Calculated properties

We ran HISS on WMoC2 (Pmm2) and found that its lowest q = 0 optical phonon frequency ν_opt (minus sign if imaginary) is 211.6 cm^-1.
We ran LDA (VWN) on Cu₃Ni₂Pt (P-6m2) and found that its mean density of states in a window of roughly ±0.2 eV centred on EF is 0.767 states/eV per atom.
We ran rev-vdW-DF2 on Lu₂Ni₃Ru (R-3m) ((10-10) biaxial strain, ε = -1.2%) and found that its mean density of states in a window of roughly ±0.2 eV centred on EF is 0.936 states/eV per atom.
When InLu₃S₆ (R3) is calculated with r2SCAN, the ΔHf is -1.93 eV atom⁻¹.
When MgNaO₂Rb (C2/c) is calculated with r2SCAN, the unit-cell parameter a is 6.739 Å, the b-axis lattice constant is 10.09 Å, the lattice parameter c is 5.498 Å, the ρ is 3.460 g/cm^3, the average nearest-neighbor distance is 2.235 Å and the β angle of the conventional unit cell is 122.2 °.
We ran HSE06 on AgCaGaLa (F-43m) and found that its calculated VBM–CBM gap is 0.00 eV.
When 8H-SZn (P6₃mc) (under an applied pressure of 3 GPa) is calculated with Stillinger-Weber (force field), the mean atomic volume is 19.1 A^3/atom. As measured, SZn (8-layer polytype, P63mc) at ambient pressure has a volume of 19.71 Å³/atom (diffraction).
We ran MS0 on BiKLiRb (P2₁/m) and found that its directional harmonic mean hole mass ⟨1/mh*⟩⁻¹ is 2.334 m₀ and its energy of mixing ΔE_mix (reference states: Rb₂LiBi and K₂LiBi, both in space group Cmcm) is 0.423 meV atom⁻¹.
We ran r2SCAN on CdSSeZn (Pmn2₁) and found that its unit-cell parameter a is 4.073 Å, its b-axis lattice constant is 7.065 Å, its lattice parameter c is 6.667 Å, its ρ is 4.999 g/cm^3, its average nearest-neighbor distance is 2.413 Å and its mean nearest-neighbour (NN) distance of zinc for a coordination number of 4 is 2.434 Å.
We ran HSE06 on HgNb₃ (Pm-3n) and found that its calculated VBM–CBM gap is 0.00 eV.
When GaAl3N3As (R3m) is calculated with LAK, the mean density of states in a window of roughly ±0.2 eV centred on EF is 0.090 states/eV per atom.
We ran rigid-ion Morse (force field) on Mg3ZnO4 (C2/m) (-0.75% biaxial strain in the (100) plane) and found that its total energy per atom referenced to zero strain is 1.208 meV atom⁻¹ and its mean in-plane normal stress in the tension-positive convention is -2.772 GPa.
When Ga₂MnS₂Se₂ (P1) is calculated with SevenNet-l3i5 (machine-learned potential), the lowest q = 0 optical phonon frequency ν_opt (minus sign if imaginary) is 76.30 cm^-1.
We ran SevenNet-l3i5 (machine-learned potential) on ScGa2AlN4 (Pmm2) (+2% uniaxial strain along [100]) and found that its mean atomic volume is 12.3 A^3/atom.
We ran PBEsol on InTi (P4/mmm) (in the TiAl lattice) and found that its mean density of states in a window of roughly ±0.2 eV centred on EF is 0.703 states/eV per atom, its mean Fermi velocity ⟨vF⟩ is 3.960 10⁵ m/s, its Drude plasma energy ħω_p averaged over directions is 4.641 eV, its in-plane Drude plasma frequency is 5.037 eV, its Drude ħω_p (c-axis component) is 3.724 eV and its (ρλ)_avg over directions is 10.50 10⁻¹⁶ Ω m².
When AsNbP (C2/m) is calculated with AM05, the ΔHf is -0.66 eV atom⁻¹.